According to MACE-MPA-0 (machine-learned potential), RbCaBr2I (#51) (in the CsCaBr2I lattice) (remark: without LO-TO splitting) has a maximum zone-center phonon frequency (no LO-TO splitting) of 183 1/cm. According to PET-MAD-S 1.6 (machine-learned potential), TaNb2W4Al (#123) (remark: without LO-TO splitting) has a maximum zone-center phonon frequency (no LO-TO splitting) of 298 1/cm. According to PET-OMat-S+D3(BJ) (machine-learned potential), HfZrSe4 (C2/m) (+2.25% shear strain between [010] and [001]) (remark: without LO-TO splitting) has a maximum zone-center phonon frequency (no LO-TO splitting) of 245 1/cm. At the MACE-MPA-0 (machine-learned potential) level, Ba2SbNbO6 (#123) (remark: without LO-TO splitting) shows a maximum zone-center phonon frequency (no LO-TO splitting) of 578 1/cm. According to PET-MAD-S 1.6+D3(BJ) (machine-learned potential), Cs4BiTaCl12 (#164) (remark: without LO-TO splitting) has a maximum zone-center phonon frequency (no LO-TO splitting) of 366 1/cm. According to GFN1-xTB (tight binding), TiS2 (#164) (+1.5% isotropic strain within the (0001) plane) (remark: doubtful: it relaxed to a cell whose proportions differ from the given one's by over 8%; without LO-TO splitting) has a maximum zone-center phonon frequency (no LO-TO splitting) of 307 1/cm. According to DFT-LDA, GeBiSbS4 (#160) (remark: without LO-TO splitting) has a maximum zone-center phonon frequency (no LO-TO splitting) of 284 1/cm. According to PET-MAD-S 1.6 (machine-learned potential), Sn6GeC9 (#160) (remark: without LO-TO splitting) has a maximum zone-center phonon frequency (no LO-TO splitting) of 1205 1/cm. At the GGA-PBEsol level, M'-LuTaO4 (#13) (remark: without LO-TO splitting) shows a maximum zone-center phonon frequency (no LO-TO splitting) of 807 1/cm. At the MACE-MPA-0 (machine-learned potential) level, MnHfSi (#194) (remark: without LO-TO splitting) shows a maximum zone-center phonon frequency (no LO-TO splitting) of 371 1/cm. According to GGA-PBEsol, rutile MgF2 (-2.4% isotropic strain within the (001) plane) (remark: without LO-TO splitting) has a maximum zone-center phonon frequency (no LO-TO splitting) of 540 1/cm. In the lab, unstrained MgF2 (rutile, P42/mnm) shows a highest zone-centre phonon of 511.2 cm⁻¹ (single crystal, 300 K, Raman spectroscopy). At the GGA-PBEsol level, Lu2O3 (P6/mmm) (remark: without LO-TO splitting) shows a maximum zone-center phonon frequency (no LO-TO splitting) of 691 1/cm. As measured, Lu2O3 (Ia-3) has a highest zone-centre phonon of 612 cm⁻¹ (Raman).